Computed values

r²SCAN run on orthorhombic NaCuSi in Pnma finished: volume = 16.1 Å³/atom
r²SCAN run on TaNb2VIr4Ge4 in Pmm2 finished: volume = 17.5 Å³/atom
r²SCAN run on orthorhombic Ir3Ge2 in Pnma finished: volume = 15.6 Å³/atom
r²SCAN run on tetragonal CeCmO4 in P4/nmm finished: volume = 13.3 Å³/atom
r2SCAN+U run on Ca2FeOsO6 in R32 finished: volume = 11.5 Å³/atom
GGA-PBEsol run on hexagonal W2Mo2C3 in P6_3/mmc finished: volume = 11.1 Å³/atom
r2SCAN+rVV10 run on CsCuHg5As4Te4Se8 in I-4 finished: volume = 30.0 Å³/atom
r²SCAN run on Hf6PtPb in Pm-3 finished: volume = 20.8 Å³/atom
r2SCAN+rVV10 run on orthorhombic Ba2CeThAs4 in Imma finished: volume = 31.2 Å³/atom
r²SCAN run on tetragonal KMnTe2 in I-4m2 finished: volume = 33.7 Å³/atom
r²SCAN run on Mg2AsN3 in Cmc21 finished: volume = 12.0 Å³/atom
r²SCAN run on SrHo2Te3 in P63/mmc finished: volume = 31.4 Å³/atom
r2SCAN+rVV10 run on rhombohedral MgGe3Te4 in R-3m finished: volume = 26.3 Å³/atom
r²SCAN run on orthorhombic Ga2AlN3 in Cmc2_1 finished: volume = 11.0 Å³/atom
r²SCAN run on marcasite-type iron diphosphide in Pnnm finished: volume = 12.6 Å³/atom
r2SCAN+U run on rhombohedral Hg3MoO6 in R-3 finished: volume = 15.5 Å³/atom
r²SCAN run on tetragonal strontium metatantalate in P4/mmm finished: volume = 13.7 Å³/atom; vs experimental value: SrTa2O6 (Pnma): volume 13.12 Å³/atom (diffraction)
r²SCAN run on tetragonal Bi4Nb20O13 in P4/mmm finished: volume = 15.1 Å³/atom
r²SCAN run on orthorhombic Ge3O3N2 in Cmc2_1 finished: volume = 13.8 Å³/atom
r²SCAN run on tetragonal PdBe2 in I4/mmm finished: volume = 10.3 Å³/atom
r²SCAN run on hexagonal YSc2Al9 in P6_3/mmc finished: volume = 17.8 Å³/atom
r2SCAN+rVV10 run on orthorhombic TiSCl in Pmmn finished: volume = 19.9 Å³/atom
r2SCAN+U run on monoclinic Cu3Nb7O19 in C2 finished: volume = 11.9 Å³/atom
r²SCAN run on cubic HfTaMoTc in F-43m finished: volume = 16.9 Å³/atom
r2SCAN+rVV10 run on orthorhombic CdAl2SiN4 in Cmc2_1 finished: volume = 11.1 Å³/atom
r²SCAN run on monoclinic Ba3Al2Ge4 in C2/m finished: volume = 28.3 Å³/atom
GGA-PBEsol run on orthorhombic Zr8Ta3SbO26 in Pnc2 finished: volume = 10.7 Å³/atom
r2SCAN+rVV10 run on orthorhombic CdZnInOF5 in Cmm2 finished: volume = 13.3 Å³/atom
r²SCAN run on orthorhombic oxovanadium(V) phosphate in Imm2 finished: volume = 11.7 Å³/atom; vs experimental value: VO(PO4) (Pnma): volume 11.87 Å³/atom (diffraction)
r²SCAN run on orthorhombic platinic oxide in Pbcn finished: volume = 10.7 Å³/atom
r²SCAN run on In6Ga in Pbcm finished: volume = 25.7 Å³/atom
r²SCAN run on tetragonal ZrNbC2 in P4/nmm finished: volume = 12.1 Å³/atom